Pb2Zn3S5 (R3m, #160), at a pressure of 4.5 GPa / GW (G₀W₀@r2SCAN) / calculated electronic band gap: 1.08 eV
Nb4GaC2P (P-6m2, #187), at a pressure of 4.5 GPa / optPBE-vdW / calculated electronic band gap: 0.00 eV
HfZr6In (Amm2, #38) / HSE06 hybrid DFT / average DOS within approximately ±0.4 eV of the Fermi level: 0.939 states/eV per atom
Mn4GaC2As (P-6m2, #187) / PBEsol+DMFT / maximum dynamically screened moment of a d shell in the paramagnetic state: 1.653 μ_B / largest instantaneous d-shell magnetic moment: 2.460 μ_B
ScNbN2 (P6_3/mmc, #194) / HSE06 hybrid DFT / calculated electronic band gap: 0.44 eV
CuPN2 (I-42d), -0.8% uniaxial strain along [001] / r2SCAN meta-GGA / onset energy of strong light absorption (abs. coeff. 10/μm): 3.511 eV / reflectance at 589 nm: 19.03 % / refractive index at a wavelength of 589 nm: 2.548 / imaginary refractive index (589 nm): 0.000 / refractive index at a wavelength of 193 nm: 2.178 / imaginary refractive index (193 nm): 0.996
CSi5 (R32), -1% biaxial strain in the (0001) plane / DFT (PBEsol) / cell volume per atom: 15.8 Å³ per atom
TeAsCl (C2/m, #12) / LAK / hole effective mass (harmonic mean over directions): 0.542 m_e
BaSr2Ti3O9 (P-3m1, #164) / SevenNet-0 (machine-learned potential) / lowest optical-branch frequency at the BZ center (negative for an imaginary mode): -160.8 cm⁻¹
silver tetrathiophosphate (I-42m, #121), (001) biaxial strain, ε = -2% / PET-MAD-S 1.6 (machine-learned potential) / cell volume per atom: 21.5 Å³ per atom [experiment: unstrained Ag3PS4 (Pmn21): volume = 21.32 Å³/atom (diffraction)]
LiAl2 (Fm-3m, #225) / PET-OMat-S (machine-learned potential) / formation energy per atom: 0.20 eV/atom
gamma-MnS (P63mc) / DFT (PBEsol) (remark: not the ground state) / cell volume per atom: 21.3 Å³ per atom [experiment: MnS (F-43m): volume = 21.95 Å³/atom (diffraction)]
Ruddlesden-Popper Ba2ZrO4 (I4/mmm), +2% uniaxial strain along [001] / PET-MAD-S 1.6 (machine-learned potential) / energy difference ΔE with respect to the unstrained lattice: 3.231 meV atom⁻¹ / σ (uniaxial, tension positive): 2.983 GPa
Hf3ZrPd4Ge4 (Cm, #8), uniaxially strained by -0.5% along [100] / PET-OMat-S (machine-learned potential) / energy difference ΔE with respect to the unstrained lattice: 0.199 meV atom⁻¹ / σ (uniaxial, tension positive): -0.685 GPa
ZnHgSi2P4 (I-4, #82) / PET-OMat-S (machine-learned potential) (remark: without LO-TO splitting) / highest Γ-point phonon frequency: 474 cm⁻¹
USn (R-3m), +1.6% uniaxial strain along [0001] / MACE-MPA-0 (machine-learned potential) / lowest optical-branch frequency at the BZ center (negative for an imaginary mode): 69.96 cm⁻¹